Computed values

Measurements on SnO2 (P42/mnm) find a volume of 11.92 Å³/atom (diffraction). Calculations on rutile tin dioxide with MACE-MPA-0 (machine-learned potential) yield an atomic volume of 13 Å³/atom.
Experimentally, H2ZnO2 (P212121) has a volume of 10.65 Å³/atom (50 K, diffraction). Calculations on CdI2-type H2ZnO2 with MACE-MPA-0+D3(BJ) (machine-learned potential) yield an atomic volume of 8 Å³/atom.